r2SCAN+rVV10 predicts that Mg₂Os(CN)₆ (P-31m) has a minimum optical vibrational frequency of 130 cm-1, a maximum zone-center phonon frequency with LO-TO splitting of 2191 cm-1, a summed width of the hyperbolic frequency windows of 129 cm-1 and a wavenumber of the lowest infrared-active vibration of 130 cm-1.

r2SCAN+rVV10 gives Cs₃AgO (P6₃/mmc) an E_form of -0.70 eV/atom.

r2SCAN+rVV10 predicts that Li3InO3 (P-31m) has an E_form of -1.93 eV/atom.

r2SCAN+rVV10 with independent particles and HSE06's gap, at long wavelengths predicts that CsSn₂Cl₅ (I4/mcm) has an independent-particle birefringence Δn in the long-wavelength limit of 0.065 and a long-wavelength refractive index (IPA) of 2.01.

r2SCAN+rVV10 gives KRhTe₂ (R-3m) a ρ of 5.97 g/cm³, an energy relative to competing phases of 15 meV atom⁻¹ and a cohesive energy of 3.66 eV/atom.

r2SCAN+rVV10 gives Rb₄Hg₃Sn₃F₁₈ (P-3) an E_form of -2.62 eV/atom.

r2SCAN+rVV10 predicts that Ca₂Cu₂I (P-6m2) has an E_form of -0.63 eV/atom.

r²SCAN predicts that Rb₂PdO₂ (I4/mmm) has an atomic volume of 23.8 Å³ per atom.

r2SCAN+rVV10 predicts that Hg4As2BrCl (Pmma) has an E_form of -0.30 eV/atom.

r2SCAN+U gives A-site-ordered perovskite CaCu₃Mn₄O₁₂ an E_form of -1.73 eV/atom.

r²SCAN predicts that YCu₂ (P6/mmm) has an atomic volume of 18.2 Å³ per atom. In the lab, YCu2 (Imma) shows a volume of 18.07 Å³/atom (diffraction).

r2SCAN+rVV10 predicts that NaLiBi2 (Fm-3m) has a ρ of 7.39 g/cm³, an energy relative to competing phases of 75 meV atom⁻¹, a cohesive energy of 2.29 eV/atom and a total density of states (TDOS) at E_F of 0.35 per eV per atom.

TASK predicts that RbMg₂GaF₆ (R3m) has a calculated TASK band gap indirectness (E_dir − E_g) of 0.10 eV.

r2SCAN, averaged at 300 K predicts that TlBiMo₂O₈ (Pccm) has an average effective mass of holes of 0.84 mₑ.

r2SCAN+rVV10 gives NiAs-type MgTe (P6₃/mmc) a min ω_opt(Γ) of 95 cm-1 and a maximum zone-center phonon frequency with LO-TO splitting of 311 cm-1.

r2SCAN, of the electrons alone, at long wavelengths gives ZrVO₃(PO₄) (C2/m) a refraction index of 1.750 and a birefringence magnitude of 0.039.

r²SCAN predicts that LiCa₃Al₈ (P-4m2) has a magnetization M of 0.00 Bohr magnetons per atom.

r²SCAN gives BaCdS₂ (Cmcm) a calculated bandgap energy of 2.17 eV.

r2SCAN+D3 predicts that (NF₄)(HF₂) (I-4m2) has a magnetization M of 0.00 Bohr magnetons per atom.

HSE predicts that BaCdAsH (P3m1) has a calculated bandgap energy of 1.69 eV.

strained cells' stresses (r2SCAN+rVV10) gives CaSnN₂ (R-3m) (temperature: 300, carriers: holes, doping: 19) a P-wave modulus (AMSET input) of 304 GPa.

r²SCAN predicts that Na₂PdCl₄ (P4/mmm) has an electronic contribution to the dielectric constant of 3.02.

GGA-PBEsol predicts that Ac₂Cu (P-3m1) has an electron-phonon-coupling-weighted log-average phonon energy of 5.7 meV, a defect-free London length λ_L of 90 nm, a ξ_0 (clean limit) of 63 nm, a superconducting gap anisotropy on the Fermi surface of 43 % and a λ⟨ω²⟩ of 44 meV².

r2SCAN+U+rVV10 predicts that GaCrO₃ (R3c) has a largest local moment of 2.46 μB, a net magnetization of 0.72 T and a min(E_non-FM) − E_FM of 6 meV per magnetic atom.